Simulation summary

Within r2SCAN, FeSr2Sb4 in C2, no. 5 is found to have a largest site-resolved magnetic moment of 2.89 Bohr magnetons, a magnetization of 0.00 T, an absolute DOS spin polarization at EF of 0.0 % and an energy of the lowest non-ferromagnetic order relative to the ferromagnetic state of -271 meV per magnetic atom.

NiCoSe2 in Pmma was studied in r2SCAN, where its formation energy from the elements equals -0.26 eV per atom.

Sc2CF2 in R-3m was studied in r2SCAN+rVV10, where its ρ equals 3.58 g cm⁻³, its decomposition energy ΔEd (compound minus competing phases) equals 21 meV atom⁻¹ and its cohesive energy (E_coh) equals 6.29 eV per atom.

LiBPO4F in Cc, no. 9 was studied in r2SCAN, where its ρ equals 2.55 g cm⁻³, its decomposition energy ΔEd (compound minus competing phases) equals 20 meV atom⁻¹ and its cohesive energy (E_coh) equals 5.56 eV per atom.

TiCu2O3 in C2/m, no. 12 was studied in HSE06, where its volume equals 11.6 Å3/atom.

Within PBE0, LuCsF4 in Fd-3m, no. 227 is found to have a theoretical band gap of 6.77 eV.

cesium perchlorate in P4/nbm, no. 125 was studied in r2SCAN, where its formation energy from the elements equals -0.72 eV per atom. When CsClO4 (Pnma) is measured, the formation enthalpy is -443 kJ/mol, or -0.765 eV per atom (at 298 K).

AlVO4 in I-4 was studied in HSE06, where its theoretical lowest direct bandgap equals 5.19 eV.